C10H10Cu2O12 (P21/c): theory against experiment

### Volume
| source | value | notes |
|---|---|---|
| r2SCAN+rVV10 | 9.69 Å³/atom | calculated |
| expt. | 10.19 Å³/atom | 298 K, diffraction |